Benchmark for C20H14MnO10 (P-1)

Volume. Calculations give 8.594 Å³/atom with LDA+U, 9.33 Å³/atom with r2SCAN+rVV10 and 9.511 Å³/atom with rVV10. Experiment gives 9.92 Å³/atom (293 K, diffraction).